Formula  Space group  Case  Functional  Remark  Result  experiment
LiMg7  P-6m2  Cd substituting for Mg (site 3 of 3), under +0.5% of biaxial strain in the (0001) plane, 1 in 21  r2SCAN  -  density of states within about 0.4 eV of the Fermi level 0.339 states/eV per atom  -
GeS  -  atomically thin sheet  PBEsol  -  calculated band gap 1.57 eV  -
InGaSeTe  -  atomically thin sheet  HSE06  doubtful  ionization potential 5.29 eV  -
SnGeS4  -  atomically thin sheet  HSE06@PBE  -  calculated band gap 1.78 eV  -
Hg2STe  P-4m2, No. 115  phosphorus atom occupying a sulfur lattice site, -0.5% biaxial strain in the (001) plane, 1/8 doping  PBE  -  lattice constant a 4.461 Å; lattice constant c 6.332 Å; mean distance from the doped site to its 4 nearest neighbours 2.505 Å; change in volume per atom -0.284 %  -
K2PtF6  P-3, No. 147  neutral interstitial fluorine, 27-atom supercell, referenced to the pure elements  PBEsol  -  formation energy 0.71 eV  -
In2Ga2SSe3  P3m1, No. 156  neutral selenium vacancy defect (site 2 of 3), +1% biaxial strain in the (0001) plane of the ordered structure, 32-atom supercell  HSE06@PBE  doubtful: the k-points may have missed a band edge, or a crossing of bands  calculated widest gap near the Fermi level 0.387 eV  -
InBP2(11-20) slab  R3m, No. 160  7.3 Å thick  PBEsol  -  ionization potential 5.02 eV  -
ZrTi4N5  Immm, No. 71  -  PBE  -  density of states within about 0.2 eV of the Fermi level 0.433 states/eV per atom  -
Al2InGaTe3Se(010) slab  Immm, No. 71  14.6 Å thick  PET-OMat-S (machine-learned potential)  -  surface energy 0.14 J/m²  -
CuAl7  R-3m, No. 166  neutral copper vacancy defect, Al-rich limit, 32-atom supercell  PBE  -  formation energy 0.47 eV  -
CuZnS2  P3m1  under +2% of biaxial strain in the (0001) plane  PBEsol  -  lattice constant a 3.741 Å; lattice constant c 6.087 Å  -
chalcopyrite AgGaS2  I-42d, No. 122  -  PET-MAD-S 1.6+D3(BJ) (machine-learned potential)  -  formation energy -0.69 eV per atom  formation enthalpy = -302.8 kJ/mol (298 K, EMF)
RhSn  P213  -  r2SCAN  doubtful  density of states within about 0.2 eV of the Fermi level 0.211 states/eV per atom  -
IrPdSi2(100) slab  Pmn21, No. 31  5.3 Å thick  PBEsol  -  density of states within about 0.4 eV of the Fermi level 0.385 states/eV per atom  -
wurtzite BP(10-10) slab  -  16.6 Å thick  HSEsol  -  calculated smallest direct gap 2.113 eV  BP (F-43m): smallest direct gap = 4.25 eV (film, photo- and electroreflectance)